Calculated properties

VMo3B4 (P-1) by PET-OMAD-S (machine-learned potential) → V/N 9.9 Å³ per atom
VPt4SSe9 (P3m1) by HSE12s → highest spin magnetic moment among all atomic sites 1.959 μ_B
TiWS2Se2 (P-3m1) by rVV10 → V/N 20.6 Å³ per atom
RbKCdO2 (I4mm), +3% biaxial strain in the (001) plane by PBEsol → V/N 23.7 Å³ per atom
HgMnSeTe (P3m1) by SOGGA → V/N 29.1 Å³ per atom
TiSi (Cmmm) by MS2 (remark: doubtful: it includes the strain energy of another functional's geometry) → formation energy per atom -0.45 eV/atom [experimental value: TiSi (Pnma): formation enthalpy -143 kJ/mol (mass spectrometry)]
TeO2 (P-421m) by rev-vdW-DF2 → V/N 16.8 Å³ per atom [experimental value: TeO2 (P41212): volume 14.66 Å³/atom (diffraction)]
Lu3ScHfN4 (Cm), +3% shear strain between [010] and [100] by optPBE-vdW → mean density of states in a window of roughly ±0.2 eV centred on EF 0.318 states/eV per atom
NiSbSn (R-3m), -1.5% biaxial strain in the (0001) plane by rSCAN → mean density of states in a window of roughly ±0.2 eV centred on EF 0.505 states/eV per atom
YTiPt6 (P4/mmm), +1.12% shear strain between [110] and [001] by r2SCAN → mean density of states in a window of roughly ±0.2 eV centred on EF 0.460 states/eV per atom, strain energy per atom 0.698 meV per atom, τ_shear 1.237 GPa
In2PAs (P-4m2) by optB88-vdW → lowest optical-branch frequency at the BZ center (negative for an imaginary mode) 45.77 cm^-1
MoPd2Ag (P4/mmm), at 16 GPa by HSEsol → calculated band gap 0.00 eV
YWN3 (P21/m) by PBEsol → formation energy per atom -1.11 eV/atom
Ba4Ca2SnGeTe8 (C2/m) by PBEsol → V/N 35.7 Å³ per atom
Nb9AsO25 (P4/n), -1.5% uniaxial strain along [110] by r2SCAN+rVV10 → hole conductivity effective mass (directional harmonic mean) 4.018 m0, strain energy per atom 2.078 meV per atom, uniaxial stress σ (positive in tension) -3.297 GPa
Pb3STe2 (P-3m1) by r2SCAN → K0 46 GPa
Cu2ZnGaTe4 (I-4), +0.5% uniaxial strain along [100] by PBEsol → mean density of states in a window of roughly ±0.2 eV centred on EF 0.417 states/eV per atom, strain energy per atom 0.131 meV per atom, uniaxial stress σ (positive in tension) 0.297 GPa
BaZnO2 (P3121) by r2SCAN → calculated band gap 2.85 eV
PbO2 (I41/amd), +1% biaxial strain in the (100) plane by MACE-MPA-0 (machine-learned potential) → strain energy per atom 1.592 meV per atom, mean biaxial stress (tension positive) 1.480 GPa
SrMgPt4Sn2 (R-3m), +1.5% uniaxial strain along [0001] by WC → mean density of states in a window of roughly ±0.2 eV centred on EF 0.362 states/eV per atom
V2PdAu (P4/mmm), on the lattice of V2PdCu by r2SCAN → ⟨dNN⟩ 2.567 Å, average nearest-neighbor distance at the 12-coordinate Au site 2.649 Å
YBO2Se (Cmc21) by HSE06 → calculated band gap 3.35 eV [experimental value: band gap 3.45 eV (optical)]
SrPd2AsP3 (Imm2), -0.8% biaxial strain in the (010) plane by r2SCAN+SOC → mean density of states in a window of roughly ±0.2 eV centred on EF 0.152 states/eV per atom, strain energy per atom 1.560 meV per atom, mean biaxial stress (tension positive) -1.583 GPa
rock-salt SrO (Fm-3m) by SCAN → calculated band gap 3.80 eV [experimental value: band gap 5.7 eV]